Calculated properties

Crystal & Space group & Case & Functional & Remark & Result & measured \\
\hline
Ti2NbNi & Cmmm, No. 65 & - & r²SCAN+rVV10 & - & volume per atom 15 Å3/atom & - \\
Mg2La2CuAgP4 & Cm, No. 8 & - & HSE06 & - & computed band gap E_g 1.1 eV & - \\
Zn2FeH6 & Fm-3m & - & r2SCAN & doubtful & direction-averaged hole mass m_h (harmonic mean) 7.619 m0 & - \\
VFeSb & F-43m, No. 216 & - & PBEsol & without LO-TO splitting & ω_max(Γ) 283 1/cm & - \\
HfSnS4 & P3m1 & -1.5% biaxial strain in the (0001) plane & GW (G0W0@HSE06) & - & computed band gap E_g 2.2 eV & - \\
CsK2InCl6 & R3, No. 146 & (0001) plane strained biaxially by -2% & PBEsol & - & minimum optical phonon frequency ω_min at the Γ point (imaginary modes negative) 39.52 1/cm; average electronic part of the relative permittivity 2.581; isotropically averaged refractive index n(λ → ∞) 1.607; birefringence Δn (n_e − n_o) 0.002 & - \\
wurtzite ZnTe & P63mc & +1.12% shear strain between [1-100] and [11-20] & r2SCAN & - & κ_l,avg (300 K) 15.83 W m⁻¹ K⁻¹; κ_L (⊥ c, 300 K) 16.05 W m⁻¹ K⁻¹; phonon thermal conductivity along the c-axis at 300 K 15.38 W m⁻¹ K⁻¹; average lattice thermal conductivity of the isotopically pure crystal at 300 K 16.42 W m⁻¹ K⁻¹ & unstrained ZnTe (F-43m): thermal conductivity = 18 W/(m K) (300 K); unstrained ZnTe (cubic, F-43m): thermal conductivity = 0.18 W/(cm K) (300 K) \\
SnSi2 & I-4m2 & - & PBEsol on HSE06 bands with spin–orbit coupling & doubtful & hole mobility perpendicular to the strained plane at 300 K 3456 cm²/Vs & - \\